r²SCAN gives the InAgTi(311) surface [F-43m, cubic] (remark: may be polar) a surface energy per unit area of 1.04 J/m2. DD-RSH-CAM with spin-orbit coupling predicts that AlCd2CuTe4 [I-4, tetragonal] has a calculated DD-RSH-CAM minimum direct gap minus fundamental gap of 0.00 eV. r²SCAN predicts that ZrW2N4 [Pbcn] (no spin) has a formation energy of -1.13 eV atom⁻¹. Boltzmann equation in PET-MAD, on a structure that the potential relaxed and DFT didn't gives ZrPt2O6 [P-31m, trigonal] (temperature: 300, grain: 50) a relative weight of the Wigner coherence term in κ_lat at 300 K (BTE with an ML interatomic potential) of 0.86 %, a proportion of heat-carrying phonon scattering due to 4-phonon interactions at 300 K (Peierls-Boltzmann equation, machine-learning force field) of 3.0 %, a Λ50 at 300 K (phonon BTE, MLIP) of 72.9 nm, a phonon thermal conductivity along a at 300 K from the BTE with MLIP force constants of 28.78 W m⁻¹ K⁻¹, a b-axis lattice thermal conductivity at 300 K (machine-learned interatomic potential, phonon BTE) of 28.78 W m⁻¹ K⁻¹ and a c-axis phonon thermal conductivity κph at T = 300 K (Boltzmann transport equation, MLFF) of 17.40 W m⁻¹ K⁻¹. HSE06 predicts that Ge4SbTe4 [P3m1, trigonal] has a calculated direct band gap of 0.55 eV. r²SCAN gives OsRuW [Cmcm, orthorhombic] a calculated density of 18.17 g cm⁻³, an E_compound − E_competing phases of 40 meV atom⁻¹, an E_coh per atom of 7.47 eV atom⁻¹ and a density of states at the Fermi energy of 0.72 per eV per atom. r²SCAN+rVV10 gives ZrN [P63/mmc, hexagonal] a volume of 12.0 Å^3/atom. Experimentally, ZrN (Fm-3m) has a volume of 11.99 Å³/atom (diffraction). GGA-PBEsol gives Nb2C [P-3m1, trigonal] a bulk resistivity at room temperature of 35.0 μΩ cm. Experimentally, Nb2C (hcp, P63/mmc) has a resistivity of 65 μΩ cm (298 K). r²SCAN gives AlCu2Ni2Lu [Cmmm, orthorhombic] a net spin moment of 0.00 μ_B/atom. r²SCAN gives Bi2Ir [P21/c, monoclinic] a calculated density of 13.48 g cm⁻³, an E_compound − E_competing phases of -2 meV atom⁻¹, an E_coh per atom of 3.95 eV atom⁻¹ and a density of states at the Fermi energy of 0.08 per eV per atom. r²SCAN+U predicts that the Fe4PbSr4Ba2O10Br6(001) surface [P-4m2, tetragonal] has a surface energy per unit area of 0.07 J/m2. r²SCAN gives Bi4ThAc3 [R-3m, rhombohedral] a calculated density of 9.29 g cm⁻³, an E_compound − E_competing phases of 2 meV atom⁻¹, an E_coh per atom of 4.36 eV atom⁻¹ and a density of states at the Fermi energy of 0.33 per eV per atom. r²SCAN+rVV10 predicts that 2H-WS2 [P63/mmc, hexagonal] has a formation energy of -0.91 eV atom⁻¹. As measured, it has a formation enthalpy of -259.4 kJ/mol (hexagonal, 298 K). r²SCAN+rVV10 gives OsRuNaKO6 [P63mc, hexagonal] a formation energy of -1.44 eV atom⁻¹. HSE06, on the structure from r²SCAN, of the electrons alone, at long wavelengths gives Ti2GaCuO6 [C2/m, monoclinic] a n_HSE06 of 2.036 and a HSE06 birefringence of 0.498. TASK gives GaLaN2 [Pna21, orthorhombic] a calculated Eg^dir − Eg (TASK) of 0.11 eV.